Calculated properties

When the (201) surface of NaLiSnTe2 [Pnma] is calculated with r2SCAN+rVV10, the surface energy γ is 0.3 J m⁻².
We ran DFT-r2SCAN on PdPt2As [Cmcm] and found that its bulk modulus B_0 is 184 GPa.
When the (001) facet of samarium rhodium boride SmRh4B4 [P4_2/nmc] is calculated with the study of adsorption in BEEF-vdW (on RPBE's structures), the Bayesian error estimate σ for the adsorption energy of hydrogen (BEEF-vdW) is 0.05 eV, the BEEF-vdW ensemble standard deviation of the CH3 adsorption energy is 0.09 eV and the BEEF-vdW ensemble spread of the difference between the H* and CH3* binding energies is 0.06 eV.
We ran DFT-r2SCAN on Zr16Au17In15 [Fmm2] and found that its bulk modulus B_0 is 115 GPa.
We ran r2SCAN+U+rVV10 on the calcium nickel oxide Ca3Ni2O6 [R-3c] and found that its volume is 11 Å3/atom.
We ran DFT-r2SCAN on the (101) facet of KNa3O4Si [P-1] and found that its surface energy γ is 0.5 J m⁻².
We ran DFT-r2SCAN on titanium monosilicide [P2_13] and found that its volumetric mass density is 4.14 g/cm3, its E_hull (compound itself excluded from the hull) is 323 meV/atom, its energy of cohesion is 5.15 eV atom⁻¹ and its D(E_F) is 0.90 per eV per atom. When TiSi (orthorhombic, Pnma) is measured, the density is 4.34 g/cm³ (printed as specific gravity).
We ran PET-OMAD, anharmonic (SCPH), on a structure that the potential relaxed and DFT didn't on AgN2P [I-42d] (temperature: 300) and found that its lowest static phonon frequency in the supercell at 300 K (SCPH, machine-learned potential) is 67 1/cm, its static frequency of the softest cell-doubling mode at 300 K (SCPH, machine-learned potential) is 74 1/cm, its static SCPH frequency of the lowest zone-center optical mode (when polar) at 300 K using an MLIP is 91 1/cm, its anharmonicity measure σ including zero-point motion at 300 K from SCPH with a machine-learned potential is 0.20, its vibrational free energy at 300 K from SCPH with a machine-learned potential is 55.7 meV/atom and its minimum T with no imaginary phonon modes (SCPH + MLIP) is 0.0 K.
We ran r2SCAN+rVV10 on Cd3Cl2Te2 [Amm2] and found that its net spin moment is 0.0 μB/atom.
When tetraindium triselenide [Pnnm] is calculated with DFT-HSE06, the computed minimum direct band gap is 0.62 eV and the computed band-gap energy (incl. SOC) is 0.59 eV. In experiments on In4Se3 (Pnnm), the band gap is 0.62 eV (optical measurement) and the band gap is 0.65 eV (approximate).
When Ge2P2Se6 [P2_1/c] is calculated with r2SCAN+D4, the bulk modulus B_0 is 18 GPa.
When the lithium scandium telluride LiScTe2 [R-3m] is calculated with r2SCAN+rVV10, the elastic shear modulus is 26 GPa and the elastic modulus (E) is 63 GPa.
We ran DFT-r2SCAN on O9Rh2Te3 [Cc] and found that its elastic shear modulus is 49 GPa and its elastic modulus (E) is 128 GPa.
When the barium lanthanum antimonide Ba5La3Sb6 [P2_1] is calculated with r2SCAN+rVV10, the volumetric mass density is 5.86 g/cm3, the E_hull (compound itself excluded from the hull) is 41 meV/atom, the energy of cohesion is 4.25 eV atom⁻¹ and the D(E_F) is 0.42 per eV per atom.
We ran DFT-r2SCAN on the (10-17) facet of rubidium lutetium oxide RbLuO2 [R-3m] and found that its surface energy γ is 0.7 J m⁻².
When the yttrium nickel silicide YNi6Si6 [P4/nbm] is calculated with DFT-r2SCAN, the elastic shear modulus is 48 GPa and the elastic modulus (E) is 131 GPa.